Computed values

- MgAgAs-type GePtTi, +0.5% (111) biaxial strain: PBE elastic strain energy 0.789 meV per atom, half-trace of the in-plane stress tensor (compression negative) 1.391 GPa
- In6Se7 (P21/m), +0.8% (001) biaxial strain: r2SCAN a-axis lattice constant 9.605 angstrom, lattice parameter b 4.129 angstrom, lattice parameter c 17.77 angstrom, crystal density 5.964 g/cm^3, mean NN distance 2.727 angstrom, smallest first-neighbour distance of indium 2.651 angstrom [lab value: In6Se7 (P21/m): a = 9.433 Å (on the paper's own axes)]
- antiperovskite AlCSc3: LDA mean atomic volume 17 Å³/atom
- GeSi2Sn (P3m1), -2.25% uniaxial strain parallel to [1-100]: PBEsol mean lateral strain ε_lat 0.621 %